GW (G0W0 from PBE) run on α-SnS (space group Pnma) finished: calculated smallest valence-to-conduction band gap at the same k-point = 1.408 eV; vs expt.: smallest direct gap = 1.29 eV (orthorhombic layered Pmcn, 300 K, polarised photoluminescence)
DFT (PBEsol) run on tetragonal AlHf₂KO₆ (space group P4/mmm) (remark: doubtful: the gap is so narrow that the bands may be crossed or inverted) finished: calculated smallest valence-to-conduction band gap at the same k-point = 0.551 eV
PBE0 run on InAl3O6 (space group R3), on the lattice of GaAl3O6 finished: calculated smallest valence-to-conduction band gap at the same k-point = 6.586 eV
HSE06@PBE run on tetragonal Br₆CsNaPb₂ (space group P4/mmm) finished: calculated smallest valence-to-conduction band gap at the same k-point = 2.147 eV
PBE0@PBE run on monoclinic Ge₃S₂Sn₂Te₃ (space group Cm), -1.6% uniaxial strain along [010] finished: calculated smallest valence-to-conduction band gap at the same k-point = 1.392 eV
GW (G0W0 from PBEsol) run on monoclinic Ge₄S₂SeTe (space group Pm), +3% biaxial strain in the (001) plane, other dimensions held finished: calculated smallest valence-to-conduction band gap at the same k-point = 1.142 eV
HSE06@PBE run on In₂S₃Sb₂SeTe₂, atomically thin sheet finished: calculated smallest valence-to-conduction band gap at the same k-point = 1.826 eV
HSE06@PBE run on ordered Hf₀.₅Zr₀.₅S₂, atomically thin sheet finished: calculated smallest valence-to-conduction band gap at the same k-point = 2.085 eV
PW91 run on orthorhombic Al₂InN₃ (space group Cmc2₁), -1.5% biaxial strain in the (001) plane finished: calculated smallest valence-to-conduction band gap at the same k-point = 2.382 eV
r2SCAN meta-GGA run on gamma-germanium telluride finished: calculated smallest valence-to-conduction band gap at the same k-point = 0.293 eV
optB88-vdW run on LiLu4GaS8 (space group F-43m) finished: calculated smallest valence-to-conduction band gap at the same k-point = 0.278 eV
HSE06@PBE run on monoclinic Cd₃Mg₃S₈Zn₂ (space group Pm) finished: calculated smallest valence-to-conduction band gap at the same k-point = 2.906 eV
HSE06 hybrid DFT run on LiNbO3-type lithium tantalate finished: calculated smallest valence-to-conduction band gap at the same k-point = 5.278 eV; vs expt.: smallest direct gap = 4.9 eV (298 K)
DFT (PBEsol) run on trigonal ordered Sn₀.₅Si₄.₅C (space group P3), -1% biaxial strain in the (0001) plane finished: calculated smallest valence-to-conduction band gap at the same k-point = 1.069 eV
WC run on trigonal GeSi₂ (space group P3m1), -3% uniaxial strain along [0001] finished: calculated smallest valence-to-conduction band gap at the same k-point = 0.680 eV
PBE+D3(BJ) run on rhombohedral ordered Zn₀.₅Cd₀.₅Te (space group R3m) finished: calculated smallest valence-to-conduction band gap at the same k-point = 0.758 eV
DFT-LDA run on tetragonal La₂Li₂O₁₀Si₃ (space group I4/mmm) finished: calculated smallest valence-to-conduction band gap at the same k-point = 3.655 eV
r2SCAN meta-GGA run on trigonal AlAsInP (space group P3m1) finished: calculated smallest valence-to-conduction band gap at the same k-point = 1.742 eV
HSE06 hybrid DFT run on cubic perovskite lead titanate, at 5 GPa finished: calculated smallest valence-to-conduction band gap at the same k-point = 2.669 eV
HSE03 run on orthorhombic B₄N₃P (space group Pmm2) finished: calculated smallest valence-to-conduction band gap at the same k-point = 1.885 eV
PBEsol0 run on rhombohedral Be₃Te₄Zn (space group R3m) finished: calculated smallest valence-to-conduction band gap at the same k-point = 3.920 eV
PBE0 run on AlB3N4 (space group Imm2), at 1 GPa finished: calculated smallest valence-to-conduction band gap at the same k-point = 4.885 eV
DFT-LDA run on tetragonal Hf₂O₆PbSn (space group P4/mmm) finished: calculated smallest valence-to-conduction band gap at the same k-point = 2.004 eV
HSE06@PBE run on trigonal AlBN₂ (space group P3m1), -3% biaxial strain in the (0001) plane finished: calculated smallest valence-to-conduction band gap at the same k-point = 5.930 eV